As measured, Zn2SiO4 (willemite, R-3) has a band gap of 5.4 eV. At the r2SCAN+rVV10 level, zinc orthosilicate (Imma) shows a calculated VBM–CBM gap of 2.67 eV.
At the SCAN+rVV10 level, zinc-blende germanium carbide shows a calculated VBM–CBM gap of 1.86 eV.
At the r2SCAN level, CaIr<sub>2</sub>Rh<sub>2</sub>Y (Imm2) shows a calculated VBM–CBM gap of 0.00 eV.
At the HSE12 level, C<sub>5</sub>Hf<sub>3</sub>NV<sub>3</sub> (P4/mmm) shows a calculated VBM–CBM gap of 0.00 eV.
At the TASK level, CaMnCl6 (C2) shows a calculated VBM–CBM gap of 1.16 eV.
At the GW (G0W0 from HSE06) level, BrLaTe (P4/nmm) (on the lattice of LaTeCl) shows a calculated VBM–CBM gap of 1.05 eV.
According to PBEsol, ZnSnN2 (R-3m) has a calculated VBM–CBM gap of 0.68 eV.
At the DD-RSH-CAM level, AlB<sub>3</sub>N<sub>4</sub> (P-43m) (at 16 GPa) shows a calculated VBM–CBM gap of 5.88 eV.
Experimentally, InGaS3 (P61) has a band gap of 2.73 eV (imaging spectroscopic ellipsometry). According to HSE06+D3(BJ), InGaS3 (P21/m) has a calculated VBM–CBM gap of 2.81 eV.
According to BEEF-vdW, titanium monocarbide (I4/mmm) has a calculated VBM–CBM gap of 0.00 eV.
According to LDA+SOC, Ta2Hf2MoP5 (P-6m2) has a calculated VBM–CBM gap of 0.00 eV.
At the HISS level, L11 AgPd (R-3m) shows a calculated VBM–CBM gap of 0.00 eV.